DFT results

MgSrS₂O₈ (space group P3̄m1, no. 164) by MACE-MPA-0 (machine-learned potential) → volume 13.8 Å³/atom
AlB2-type magnesium diboride by HISS → density of states within about 0.4 eV of the Fermi level 0.176 states/eV per atom
CoIrRuNb (space group Pmmm, no. 47), under biaxial strain of -0.8% in the (001) plane by DFT-r2SCAN → density of states within about 0.2 eV of the Fermi level 0.780 states/eV per atom, mean Fermi velocity 4.264 10⁵ m/s, energy relative to the unstrained cell 2.618 meV/atom, mean in-plane stress, positive in tension -3.848 GPa
zinc-blende mercury telluride, [111] axis strained uniaxially by +2% by DFT-r2SCAN (remark: without LO-TO splitting) → top optical phonon 99 cm-1; vs experiment: HgTe (zinc blende, F-43m): highest zone-centre phonon = 116 cm⁻¹ (film, 1.5 K, resonant Raman scattering)
Sr₂Ba₄Te₃S₃ (space group Cm, no. 8) by PET-OMat-S (machine-learned potential) → shear modulus (Hill average) 20.06 GPa, Young's modulus (Hill average) 50.19 GPa, highest zone-centre vibration of the computed cell 189.8 cm⁻¹, energy of mixing from Ba2SrS3 and Ba2SrTe3 in the P-3m1 structure 57.06 meV/atom, Poisson's ratio (Hill average) 0.251, longitudinal speed of sound in a polycrystal 3.656 km/s
PtNiSb₂ (space group P3̄m1, no. 164) by DFT-r2SCAN → density of states within about 0.2 eV of the Fermi level 0.526 states/eV per atom, mean Fermi velocity 6.518 10⁵ m/s
Ag2MgSnS3Se (space group Cm) by r2SCAN0 → calculated band gap 2.46 eV
diamond (carbon), uniaxial [111] strain of +2.4%, laterally clamped by DFT-r2SCAN → energy relative to the unstrained cell 11.84 meV/atom, uniaxial stress, positive in tension 27.23 GPa
CuAg3Ge2S4Te2 (space group P1) by DFT-r2SCAN → density 5.278 g/cm³, mean distance to the nearest neighbour 2.370 Å, lattice constant a 6.915 Å, lattice constant b 6.977 Å, lattice constant c 7.191 Å, mean distance from Ag to its 4 nearest neighbours 2.617 Å
Ta₂HfC₂ (space group Immm, no. 71) by WC → energy of formation -0.74 eV/atom
Lu₂SrS₂H₄ (space group I4/mmm, no. 139) by DFT-r2SCAN (remark: without LO-TO splitting) → top optical phonon 1136 cm-1
NbTa₂V₃C₆ (space group P4mm, no. 99) by r2SCAN+SOC → volume 10.2 Å³/atom